Computed values

Task: estimate the PET-OMat-S (machine-learned potential) result for Co2Pt3 in R-3m (remark: without LO-TO splitting).
Answer: maximum zone-center phonon frequency (no LO-TO splitting) 264 cm^-1

Task: estimate the r²SCAN result for MoTiY2CSi2 in No. 1.
Answer: DOS within ~0.4 eV of EF 0.490 states/eV per atom, spin polarization near the Fermi level 0.71 %, maximum atom-resolved spin moment 0.355 μ_B and E − E(Cm order, 100% unlike pairs) -3.738 meV atom⁻¹

Task: estimate the r²SCAN+D3(BJ) result for MoIn6O12 in No. 148.
Answer: calculated minimum vertical band gap 2.793 eV

Task: estimate the rMS-RPBEl result for PtMn3 in No. 221 (remark: not the ground state).
Answer: total magnetic moment per atom 0.8 μB/atom

Q: What does PBEsol give for AlCr2ScO6 in No. 146 (uniaxially strained by +0.8% along [0001])?
A: The cell volume per atom is 10 A^3/atom.

Q: What does HSE06+D3(BJ) give for C5H8N4O4 in No. 9 (at 6 GPa)?
A: The calculated minimum vertical band gap is 4.567 eV and the hole effective mass mh* harmonically averaged over directions is 2.212 m₀.

Task: estimate the HSE06+D3 result for SiF4 (silicon tetrafluoride) in No. 15 (+1% (001) biaxial strain).
Answer: cell volume per atom 15 A^3/atom
As measured, unstrained SiF4 (I-43m) has a volume of 15.83 Å³/atom (diffraction).

Q: What does LDA give for Al3PtNb2 in No. 166?
A: The DOS within ~0.2 eV of EF is 0.499 states/eV per atom.

Q: What does TASK give for PbSr3O4 in No. 221?
A: The hole effective mass mh* harmonically averaged over directions is 0.210 m₀.

Q: What does vdW-DF2 give for CuIn2Co2 in No. 160?
A: The total magnetic moment per atom is 0.3 μB/atom.

Task: estimate the EAM (force field) result for Pt5Pd in No. 12 (at 5 GPa).
Answer: cell volume per atom 15 A^3/atom

Task: estimate the r²SCAN result for Ta3Nb4Co6 in R-3m (-0.75% biaxial strain in the (0001) plane).
Answer: cell volume per atom 14 A^3/atom

Task: estimate the HSE06 result for NbCa3N3 in No. 63.
Answer: effective mass of electrons 0.38 m₀

Task: estimate the PBEsol result for CuZn2Gd2 in No. 12.
Answer: crystallographic density Dx 8.340 g/cm³, ⟨dNN⟩ 2.660 Å, lattice parameter along the a axis 9.912 Å, b-axis length 4.377 Å, lattice constant c 10.47 Å and conventional unit-cell parameter β 116.8 °

Q: What does PBEsol+D3 give for C28H14O6 in No. 14 (remark: doubtful: it includes the strain energy of another functional's geometry)?
A: The formation energy is -0.1 eV/atom.

Task: estimate the TASK result for Al4CuIr3 in No. 123.
Answer: calculated E_gap 0.0 eV